## corundum-type In2O3(0001) surface, slab thickness = 9.7 Å
HSE06@PBE results
calculated direct band gap: 2.811 eV
lab value: bulk In2O3 (cubic bixbyite, Ia-3): band gap = 2.9 eV

## L10 PdPt (P4/mmm), (110) surface, 17.5 Å film
r2SCAN+rVV10 results
near-Fermi-level density of states (DOS, window half-width ≈ 0.2 eV): 1.769 states/eV per atom

## trigonal Cl3La (P-3), substitutional Se on the Cl site, site fraction 1/18
PBEsol results
remark: doubtful: it includes the strain energy of another functional's geometry
substitution energy: 3.0 eV

## AgSc, (110)-oriented film, approx. thickness 10 Å, Zn instead of the outermost Sc
rev-vdW-DF2 results
near-Fermi-level density of states (DOS, window half-width ≈ 0.2 eV): 0.545 states/eV per atom

## NbP (I41md), neutral P vacancy, 36-atom cell, Nb-rich
RPBE results
remark: doubtful: it includes the strain energy of another functional's geometry
E_form: 1.8 eV

## monoclinic AlAs6Ga7P2 (Cm)
PBE results
conduction-band effective mass: 0.07 m_0

## 2H-SSeW (P63mc), two-dimensional structure, 3-layer
PBE+D3(BJ) results
remark: doubtful
ionization potential (IP): 5.6 eV

## SnSi3 (I-42d)
PBE results
remark: doubtful: the cell and its end members may not have kept one structure
ΔH_mix from the I41/amd end members Sn and Si: 112.6 meV per atom

## rhombohedral B2CSe (R3m), two-dimensional structure, number of layers: 1
LAK results
remark: doubtful
electron affinity χ: 2.9 eV

## monoclinic Al2As6B3In (Cm)
WC results
hole eff. mass (directional harmonic avg.): 0.174 m_0

## rhombohedral Al3Ir(11-20) surface (R-3m), slab thickness = 7.2 Å
SevenNet-l3i5 (machine-learned potential) results
surface energy γ: 1.2 J m-2

## CsRbCu2Hf2N4 (I-42m)
HSE06 results
calculated band gap: 1.3 eV

## antifluorite Rb2Te, neutral Rb vacancy, supercell size: 24 atoms
r2SCAN+rVV10 results
cell spin magnetic moment: 1 Bohr magnetons
highest spin magnetic moment among all atomic sites: 0.101 Bohr magnetons

## orthorhombic PtSi (Pnma)
PBEsol results
cell volume per atom: 15 A^3/atom
lab value: volume = 14.95 Å³/atom (diffraction)

## monoclinic AlAs3GaIn(010) surface (Cm), slab thickness = 4.1 Å
revPBE results
calculated direct band gap: 1.915 eV

## NbS2Se4TaW, two-dimensional structure
PBE results
remark: doubtful
electron affinity χ: 5.4 eV

## ferroelectric NNaO2(100) surface, slab thickness = 5.3 Å
r2SCAN results
average nearest-neighbour interatomic distance: 1.543 Å
slab thickness between the outermost nuclei: 3.494 Å
min. internuclear distance: 1.264 Å

## wurtzite Si0.5Ge0.5
PBEsol results
cell volume per atom: 21 A^3/atom

## monoclinic MoNbS3Se5W2 (Pm)
LDA results
near-Fermi-level density of states (DOS, window half-width ≈ 0.4 eV): 0.246 states/eV per atom
mixing enthalpy with respect to Pm NbW3S3Se5 and Pm NbMo3S3Se5: -1.232 meV per atom

## tetragonal Mo6TaTi (P4/mmm), substitutional Mg on the Ti site, site fraction 1/4
MS2 results
near-Fermi-level density of states (DOS, window half-width ≈ 0.4 eV): 0.703 states/eV per atom

## cubic Cd3F8Sr (Pm-3m)
HSE06@PBE results
calculated band gap: 5.6 eV

## MoSnSi (P3212), (0001) surface, 4.7 Å film
r2SCAN results
work function φ: 4.5 eV

## hP12-B2W, neutral B vacancy (site 2 of 3), supercell size: 48 atoms
r2SCAN results
near-Fermi-level density of states (DOS, window half-width ≈ 0.4 eV): 0.267 states/eV per atom

## 3C-CSi(110) surface, slab thickness 12.3 Å, H-passivated
HSE06+D3(BJ) results
calculated band gap: 2.7 eV
lab value: bulk CSi (3C, F-43m): band gap = 2.39 eV

## Cu2O (Pn-3m)
PBE0 results
calculated widest band gap in the vicinity of the Fermi level: 2.808 eV
calculated E_gap (HOMO-LUMO): 2.808 eV
lab value: band gap = 2.17 eV (cuprite)

## SnGeSeTe (R3m)
r2SCAN+rVV10 results
remark: doubtful: it includes the strain energy of another functional's geometry
ΔEf: -0.2 eV atom⁻¹

## Rh2CdPbGe2 (Cm)
LDA results
near-Fermi-level density of states (DOS, window half-width ≈ 0.4 eV): 0.481 states/eV per atom

## orthorhombic Ge2PdPt (Pmc21)
PBE results
remark: doubtful: it includes the strain energy of another functional's geometry
ΔEf: -0.5 eV atom⁻¹

## tetragonal MoNTi (I-4m2)
PET-OMAD-S (machine-learned potential) results
ΔEf: -1.0 eV atom⁻¹

## MoSiC2 (P63mc), (11-20) surface, 7.7 Å film
PBEsol results
surface energy γ: 2.1 J m-2

## ZrMoN2 (P-6m2)
LDA results
remark: doubtful: it includes the strain energy of another functional's geometry
ΔEf: -1.5 eV atom⁻¹

## tetragonal Ga6TaY (I4mm)
PBE results
bulk elastic modulus: 83 GPa